First-principles data

[RPBE] antifluorite Li2Te, at 1 GPa: cell volume per atom = 23.1 Å³/atom; vs lab value: Li2Te (Fm-3m) at ambient pressure: volume = 22.93 Å³/atom (diffraction)
[MACE-MPA-0 (machine-learned potential)] VWSi4 (No. 12), +2% biaxial strain in the (001) plane: cell volume per atom = 13.5 Å³/atom